Computed values

| Formula | Space group | experiment | Method | Remark | Highest Γ-point phonon frequency [cm⁻¹] |
|---|---|---|---|---|---|
| wurtzite GaSb | P63mc, #186 | GaSb (zinc blende, F-43m): highest zone-centre phonon 225.6 cm⁻¹ (Raman scattering) | PBE | without LO-TO splitting | 213 |
| MgGdFe4 | F-43m, #216 | - | PET-OMat-S (machine-learned potential) | not the ground state; without LO-TO splitting | 252 |
| WSeTe | R3m, #160 | - | SevenNet-0+D3(BJ) (machine-learned potential) | without LO-TO splitting | 246 |
| W4GaSe8 | F-43m | - | GFN1-xTB (tight binding) | without LO-TO splitting | 306 |